(11-20) TiTaC2 surface [No. 166], t_film = 7.8 Å
functional: PET-OMat-S (machine-learned potential)
surface energy per unit area: 3.27 J/m^2

(110) K surface [No. 229], t_film = 11.2 Å
functional: GGA-PBEsol
theoretical energy band gap: 0.00 eV
expt.: bulk K (Im-3m): band gap 0 eV (a metal, no gap)

cubic CdS [No. 216], neutral point defect H_i, supercell of 32 atoms, under sulfur-rich conditions
functional: r2SCAN+D3(BJ)-ATM
E_form: 2.08 eV

La2TiBiO6 [No. 146], point defect Sn_Ti, 1 out of 4
functional: GGA-PBEsol
unit-cell parameter a: 5.949 angstrom
c-axis lattice parameter: 15.55 angstrom
mean distance between the dopant and its 3 nearest neighbours: 2.043 angstrom
per-atom volume change ΔV/V_0: 1.257 %

(010) Ta2O5 surface [No. 65], t_film = 19.5 Å
functional: r²SCAN
average nearest-neighbor distance ⟨d_NN⟩: 1.933 angstrom
slab thickness d between the centres of the outermost atoms: 17.56 angstrom
min. internuclear distance: 1.882 angstrom

(010) NbMo2 surface [No. 69], t_film = 11.3 Å
functional: GGA-PBEsol
average nearest-neighbor distance ⟨d_NN⟩: 2.690 angstrom
slab thickness d between the centres of the outermost atoms: 9.049 angstrom
min. internuclear distance: 2.651 angstrom

(110) TaWMo2 surface [No. 225], t_film = 4.5 Å
functional: GGA-PBEsol
surface energy per unit area: 3.12 J/m^2

(001) Si-I surface, film thickness: 8.2 Å, termination: H
functional: HSE
theoretical energy band gap: 2.18 eV
expt.: bulk Si (diamond cubic, Fd-3m): band gap 1.12 eV (300 K, absorptance spectroscopy with Tauc analysis)

AlIn2GaAs3P [Cm]
functional: GGA-PBEsol
mixing energy relative to AlIn2GaAs4 and AlIn2GaP4 in the P-42m structure: 4.669 meV atom⁻¹

PbSnO2 [P4/nmm], sheet, 1 layer
functional: rev-vdW-DF2
average nearest-neighbor distance ⟨d_NN⟩: 2.277 angstrom
thickness between the outermost atoms: 2.409 angstrom
unit-cell parameter a: 3.895 angstrom

ordered GeSe0.75S0.25, point defect Sb_S in a sheet, 1 out of 4
functional: revPBE
remark: doubtful: it includes the strain energy of another functional's geometry
substitutional energy: 1.54 eV

(11-20) wurtzite InSb surface, t_film = 4.6 Å
functional: r²SCAN
CBM depth below vacuum: 3.61 eV
expt.: InSb (F-43m): electron affinity 4.6 eV

Ga2Al3As3Sb2 [P1], neutral Al-on-Ga antisite (next to 4 As), 30-atom cell
functional: GGA-PBE
mean radial displacement of the defect's first coordination shell (positive outward): -0.011 angstrom
displacement d_max of the most displaced host atom: 0.011 angstrom

CsHgSb [No. 194], point defect Ge_Sb, 1 out of 8
functional: WC
substitutional energy: 1.01 eV

Ba2SrTi3O9 [No. 65]
functional: rSCAN
effective mass of electrons: 0.63 m0

FeSi-type RhSi, point defect Sb_Si, 1 out of 16
functional: DFT-LDA
remark: doubtful: it includes the strain energy of another functional's geometry
substitutional energy: 1.99 eV